According to r2SCAN+rVV10, Sb2SnSe5 (No. 1) has a theoretical largest energy gap near the Fermi level of 1.532 eV and a theoretical HOMO-LUMO energy gap ΔE_HL of 1.532 eV.

In the lab, ZnTe (P63mc) shows a band gap of 2.3 eV (nanostructure, micro-photoluminescence of single nanowires at room temperature). According to HSE06, Zn-site Bi (BiZn) in hexagonal ZnTe (No. 186) (1 out of 18) has a theoretical largest energy gap near the Fermi level of 1.476 eV, a theoretical HOMO-LUMO energy gap ΔE_HL of 0.000 eV, a net spin magnetization integrated over the cell of 1 Bohr magnetons and a largest atomic spin magnetic moment of 0.304 Bohr magnetons.

At the r2SCAN+D3(BJ) level, Al substituting for Zn (site 3 of 3) in ScZn3InO6 (R3m) (1 in 9) shows a theoretical largest energy gap near the Fermi level of 2.011 eV and a theoretical HOMO-LUMO energy gap ΔE_HL of 0.000 eV.

Measurements on undoped Nb2BaO6 (C2221) find a band gap of 3.84 eV (powder, diffuse reflectance). According to r²SCAN, O-site Ge (GeO) (site 3 of 3) in Nb2BaO6 (No. 55) (dopant: Ge, 8.33%) has a theoretical largest energy gap near the Fermi level of 1.014 eV and a theoretical HOMO-LUMO energy gap ΔE_HL of 0.000 eV.

According to HSE06, a neutral Cl vacancy in MgMnBi2S4Cl2 (C2/m) (30-atom cell) (remark: not the ground state; doubtful: the moment doesn't fit the electron count, so bands are partly filled on this k-mesh) has a theoretical largest energy gap near the Fermi level of 1.373 eV, a theoretical HOMO-LUMO energy gap ΔE_HL of 0.000 eV, a net spin magnetization integrated over the cell of 14.25 Bohr magnetons and a largest atomic spin magnetic moment of 4.537 Bohr magnetons.

At the r2SCAN0 level, Sb-site As (AsSb) (site 4 of 5) in Al3Ga3PSb5 (No. 25) (1 out of 10) shows a theoretical largest energy gap near the Fermi level of 1.806 eV and a theoretical HOMO-LUMO energy gap ΔE_HL of 1.806 eV.

Measurements on undoped TiMgO3 (geikielite, R-3) find a band gap of 3.7 eV. According to PBEsol, Mg-site Te (TeMg) in LiNbO3-type TiMgO3 (1 out of 8) has a theoretical largest energy gap near the Fermi level of 2.286 eV and a theoretical HOMO-LUMO energy gap ΔE_HL of 0.000 eV.

At the HSE06 level, C-site B (BC) in Ge2Si7C (No. 44) (1 out of 5) shows a theoretical largest energy gap near the Fermi level of 0.402 eV and a theoretical HOMO-LUMO energy gap ΔE_HL of 0.000 eV.

At the r²SCAN level, MgV2P2O10 (C2/m) shows a theoretical largest energy gap near the Fermi level of 1.446 eV and a theoretical HOMO-LUMO energy gap ΔE_HL of 1.433 eV.

According to LDA, a neutral N vacancy (site 8 of 8) in ZnN6 (C2) (42-atom cell) (remark: doubtful) has a theoretical largest energy gap near the Fermi level of 1.606 eV.

At the GW (G₀W₀@r2SCAN) level, O-site N (NO) (next to 1 Hf and 2 Sn) in SnHf2GeO8 (No. 47) (1 out of 24) shows a theoretical largest energy gap near the Fermi level of 2.741 eV and a theoretical HOMO-LUMO energy gap ΔE_HL of 2.741 eV.

At the r2SCAN+rVV10 level, Sc substituting for Mg in MgMoN2 (P63/mmc) (1 in 8) (remark: doubtful: the moment doesn't fit the electron count, so bands are partly filled on this k-mesh) shows a theoretical largest energy gap near the Fermi level of 0.565 eV and a theoretical HOMO-LUMO energy gap ΔE_HL of 0.000 eV.

When ZnS (P63mc) is measured, the band gap is 3.91 eV (2H, 2 K, gap at Gamma). According to revM11, wurtzite ZnS has a theoretical largest energy gap near the Fermi level of 8.683 eV and a theoretical HOMO-LUMO energy gap ΔE_HL of 8.683 eV.

According to HSE06, Zr3SiO8 (No. 121) has a theoretical largest energy gap near the Fermi level of 5.698 eV and a theoretical HOMO-LUMO energy gap ΔE_HL of 5.698 eV.

At the PBEsol+U level, Sb-site Ge (GeSb) in ZnK2Cs2Sb2 (No. 166) (1 out of 8) shows a theoretical largest energy gap near the Fermi level of 0.432 eV and a theoretical HOMO-LUMO energy gap ΔE_HL of 0.000 eV.

According to HSE06, a freestanding sheet of VOF3 has a theoretical largest energy gap near the Fermi level of 5.725 eV and a theoretical HOMO-LUMO energy gap ΔE_HL of 5.725 eV.

According to BLYP, Rb substituting for K (6-fold site) in K3ReH6 (Fm-3m) (1 in 12) has a theoretical largest energy gap near the Fermi level of 1.858 eV and a theoretical HOMO-LUMO energy gap ΔE_HL of 0.000 eV.

At the DD-r2SCANH level, neutral Cu at an interstitial site (Cu_i) in PbSr4O5 (No. 79) (calculated in a cell of 30 atoms) (remark: doubtful) shows a theoretical largest energy gap near the Fermi level of 1.985 eV.

At the HSE06 level, BiSrLi (No. 129) shows a theoretical largest energy gap near the Fermi level of 1.200 eV and a theoretical HOMO-LUMO energy gap ΔE_HL of 1.200 eV.

At the r²SCAN level, a neutral H interstitial in SrY2Te4 (P2/m) (28-atom cell) shows a theoretical largest energy gap near the Fermi level of 1.214 eV and a theoretical HOMO-LUMO energy gap ΔE_HL of 0.000 eV.

According to DD-RSH-CAM, O-site C (C_O) (4-fold site) in wolframite-type VInO4 (No. 13) (1 out of 32) (remark: doubtful: the cells may differ in a second way, such as a distortion that only some of them made, so their differences needn't come from the stated change) has a theoretical largest energy gap near the Fermi level of 2.929 eV and a theoretical HOMO-LUMO energy gap ΔE_HL of 2.929 eV.

At the PBEsol level, the neutral S vacancy (VS) (site 3 of 7) in Zn5Mg2S7 (No. 160) (calculated in a cell of 42 atoms) shows a theoretical largest energy gap near the Fermi level of 1.763 eV and a theoretical HOMO-LUMO energy gap ΔE_HL of 1.763 eV.

At the HSE06 level, CeBaN2 (No. 194) shows a theoretical largest energy gap near the Fermi level of 1.455 eV and a theoretical HOMO-LUMO energy gap ΔE_HL of 1.455 eV.

According to SG4, Zn2SSe (P1) has a theoretical largest energy gap near the Fermi level of 1.413 eV and a theoretical HOMO-LUMO energy gap ΔE_HL of 1.413 eV.

According to r²SCAN, Rb substituting for Ba (5-fold site) in Ba2YO3F (P4/nmm) (1 in 8) has a theoretical largest energy gap near the Fermi level of 3.952 eV and a theoretical HOMO-LUMO energy gap ΔE_HL of 0.000 eV.

According to HISS, the neutral Cs vacancy (VCs) in CsCl2 (No. 2) (calculated in a cell of 30 atoms) has a theoretical largest energy gap near the Fermi level of 2.079 eV, a net spin magnetization integrated over the cell of 1 Bohr magnetons and a largest atomic spin magnetic moment of 0.398 Bohr magnetons.

According to GW (G₀W₀@PBE), YGaAl6N8 (P-42m) has a theoretical largest energy gap near the Fermi level of 3.586 eV and a theoretical HOMO-LUMO energy gap ΔE_HL of 3.586 eV.

According to r²SCAN, a neutral Si interstitial (Si_i) in Ga3SiCN3 (No. 6) (calculated in a cell of 32 atoms) (remark: doubtful) has a theoretical largest energy gap near the Fermi level of 1.058 eV.

According to HSE06, the neutral O vacancy (VO) (site 3 of 3) in Sn2BaO3 (No. 29) (calculated in a cell of 24 atoms) has a theoretical largest energy gap near the Fermi level of 1.164 eV and a theoretical HOMO-LUMO energy gap ΔE_HL of 1.164 eV.

According to PBEsol, chalcopyrite CuBSe2 (I-42d) has a theoretical largest energy gap near the Fermi level of 1.353 eV and a theoretical HOMO-LUMO energy gap ΔE_HL of 1.353 eV.

According to HSE06, Sb2Se2Te (R3m) has a theoretical largest energy gap near the Fermi level of 0.668 eV and a theoretical HOMO-LUMO energy gap ΔE_HL of 0.668 eV.

In experiments on undoped ZnSnO3 (R-3), the band gap is 3.7 eV (powder, optical absorption). At the mBEEF level, a neutral Sn-on-Zn antisite in ZnSnO3 (Pnc2) (40-atom cell) shows a theoretical largest energy gap near the Fermi level of 1.258 eV and a theoretical HOMO-LUMO energy gap ΔE_HL of 0.000 eV.